First-principles data

| Formula | Space group | Case | Method | Remark | Volume [Å^3/atom] | measured |
|---|---|---|---|---|---|---|
| LaMgNi2Ga2 | P-3m1 | at 3 GPa | r²SCAN+rVV10 | - | 17.3 | - |
| HfV5 | Cmmm | - | GGA-PBEsol | - | 14.3 | - |
| In2Al3P2Sb3 | R3m | at 2 GPa | CAM-B3LYP | - | 26.9 | - |
| CoAuSn4 | P4/mmm | - | LDA | - | 21.2 | - |
| tetragonal AgGa3As2Se2 | P-4m2 | -1.2% biaxial strain in the (110) plane | LDA | - | 22.9 | - |
| orthorhombic Al3PAsSb | C222_1 | at 3 GPa | GGA-PBEsol | - | 23.0 | - |
| orthorhombic ZrPdAl | Imma | - | r²SCAN | - | 17.0 | - |
| hexagonal NaIF2 | P6_3/mmc | - | GGA-PBEsol | - | 20.8 | - |
| tetragonal CaRu2P2 | I4/mmm | - | r²SCAN | - | 16.1 | - |
| monoclinic Na2TiCrS4 | P2/m | - | mBEEF | doubtful: the cell isn't fully relaxed | 18.3 | - |
| rhombohedral Sb | - | -1% biaxial strain in the (11-20) plane | SevenNet-l3i5 (machine-learned potential) | - | 31.7 | unstrained Sb (R-3m): volume 30.14 Å³/atom (diffraction) |
| rhombohedral PdRuF6 | R-3 | +0.5% biaxial strain in the (0001) plane | GGA-PBEsol | - | 12.9 | - |
| rhombohedral MgCd4Se2Te3 | R3m | at 4 GPa | GGA-PBEsol | - | 29.2 | - |
| tetragonal V3Sn | P4/mmm | - | PET-OMat-S (machine-learned potential) | - | 15.4 | V3Sn (Pm-3n): volume 15.23 Å³/atom (diffraction) |
| L12 AgCu3 | Pm-3m | - | HSEsol | - | 12.9 | - |
| orthorhombic HfZrTa2Si2 | Fmm2 | - | LDA | - | 16.5 | - |